Calculated properties

| compound | space group | system | experimental value | functional | volume [Å³/atom] |
|---|---|---|---|---|---|
| MgPd₅Te | P4/mmm | - | - | r²SCAN | 17.0 |
| Mn₇ZnN₂ | P4/mmm | - | - | r²SCAN | 12.1 |
| Pb₂Bi₂Se₅ | P3̄m1 | - | - | r²SCAN+rVV10 | 29.0 |
| W3Fe2Si3 | P63/mcm | - | - | r²SCAN | 12.9 |
| BaY2O4 | Pnma | - | - | HSE06 | 15.5 |
| KCuTe₃ | C2/c | NM calculation | - | HSE06 | 34.7 |
| Hg₈Cd₃RuTe₁₂ | P1 | - | - | r²SCAN+rVV10 | 34.0 |
| YIn₃Al₈Sb₁₂ | P1 | - | - | HSEsol | 30.9 |
| GdGaAl | P-6m2 | - | - | r²SCAN | 21.8 |
| InGa3Se4 | P63mc | - | - | r²SCAN+rVV10 | 25.7 |
| Ni₈Zn | I4/mmm | - | - | r²SCAN+rVV10 | 10.6 |
| Hf₁₅TaC₈N₈ | P1 | - | - | r²SCAN | 12.0 |
| SrSc₂S₄ | Pnma | - | volume 21.44 Å³/atom (diffraction) | r²SCAN | 21.7 |
| CaFePH | P4/nmm | - | - | r²SCAN | 14.7 |
| UTi4N4 | I4/m | - | - | r²SCAN | 11.7 |
| K₂CO₃ | P6₃/mmc | - | K2CO3 (P21/c): volume 15.71 Å³/atom (diffraction) | r²SCAN | 16.2 |
| GeSiTe₃ | P1 | - | - | r²SCAN+rVV10 | 34.5 |
| Mg2SnF6 | C2/c | - | - | HSE06 | 12.5 |
| Cu₃AsS₄ | I4̄2m | - | Cu3AsS4 (Pmn21): volume 18.37 Å³/atom (diffraction) | HSE06 | 18.5 |
| Ba₂IrO₄ | I4/mmm | - | - | PBEsol | 14.9 |
| Ge₃As₂Se₆ | R3̄m | - | - | r²SCAN+rVV10 | 22.4 |
| Ti₃Ta₂C₄ | C2/m | - | - | r²SCAN | 11.6 |
| AuSeO₃ | P1̄ | - | - | HSE06 | 19.3 |
| InGaS₃ | Cmc2₁ | - | - | rev-vdW-DF2 | 22.6 |
| AgPd₂Se₃ | P3̄m1 | - | - | r²SCAN+rVV10 | 20.0 |
| In4Te3 | Pnnm | no spin | In4Te3 (Pnnm): volume 31.62 Å³/atom (diffraction) | r²SCAN | 33.2 |
| ScTi₃C₄ | Pm3̄m | - | - | r²SCAN | 10.7 |
| CaMg₂P₂ | P3̄m1 | - | - | r²SCAN | 21.5 |
| Er₂PdGa₃ | Cm | - | - | PBEsol | 18.9 |
| Sb3AsS6 | Pmc21 | - | - | r²SCAN | 25.4 |
| WNi₆Al | P4/mmm | - | - | r²SCAN | 11.3 |
| Co₃CuGa₄ | Pmmm | - | - | r²SCAN | 12.1 |